Simulation summary

## Rb3Na9Bi4 (space group Pm-3m)
r2SCAN+rVV10 results
calculated lowest direct bandgap: 0.12 eV

## MoPO4 (space group Cmcm)
r2SCAN+U results
largest site-resolved magnetic moment: 1.76 μB
magnetisation μ0M: 0.00 T
magnetic energy difference ΔE = E_other − EFM (lowest-energy other order): -26 meV per magnetic atom

## Sc8O (space group P-3m1)
a learned potential, quasi-harmonic to first order, on a structure that the potential relaxed and DFT didn't results
mean linear thermal expansivity at 300 K calculated with a machine-learned force field (MLFF): 10.0 ppm/°C
linear thermal expansivity α averaged over 300–1000 K with a machine-learned force field: 10.6 ppm/°C
average Grüneisen parameter at 300 K from a machine-learning potential: 1.13
thermal pressure coefficient αK_T at 300 K (MLIP): 1.99 MPa/K
lattice thermal expansion coefficient (1/a)(da/dT) at 300 K with an ML potential: 7.1 ppm/°C
MLIP-predicted axial thermal expansion coefficient αb at 300 K: 7.1 ppm/°C

## MoB2O6 (space group C2), (100) surface plane
r²SCAN results
remark: perhaps lowered by a distortion
E_surf: 0.8 J/m2

## perovskite CuSeO3
r2SCAN+U results
compression modulus: 62 GPa

## Hf2TiInB4 (space group P-6m2)
GGA-PBEsol results
crystal density: 9.66 g/cm^3
energy relative to competing phases: 28 meV per atom
DOS at the Fermi level: 0.26 per eV per atom

## Sc3GaN (space group Pm-3m), (110) surface plane
r²SCAN results
E_surf: 1.8 J/m2

## MgH2Te2 (space group P-3m1)
an independent-particle absorption spectrum (r2SCAN+rVV10, shifted to HSE06's gap) results
calculated absorption onset offset E_onset − Eg: 0.20 eV
birefringence at 589 nm: 0.035
refractive index at 589 nm: 2.42

## Lu4C3 (space group I-43d), temperature: 300, carriers: electrons, doping: 19
AMSET in r2SCAN with spin-orbit coupling results
AMSET electron drift mobility at T = 300 K: 128 cm² V⁻¹ s⁻¹
Seebeck coefficient calculated with AMSET at 300 K and an electron concentration of 10¹⁹ cm⁻³: -221 μV K⁻¹
peak n-type thermoelectric power factor S²σ at 300 K from AMSET: 22.5 μW/(cm K²)

## Li3VO4 (space group Pmn21)
HSE06 results
calculated lowest direct bandgap: 5.81 eV
experiment: optical gap 3.87 eV (single crystal, UV-visible transmission edge)

## antifluorite Li2S (space group Fm-3m), temperature: 300, grain: 20
HSE06 results
HSE06 lattice thermal conductivity κ_lat in the c direction at 300 K from the phonon Boltzmann equation: 13.09 W m-1 K-1

## LaThGe2MoN7 (space group Cmm2)
HSE06 results
magnetic moment: 0.0 Bohr magnetons per atom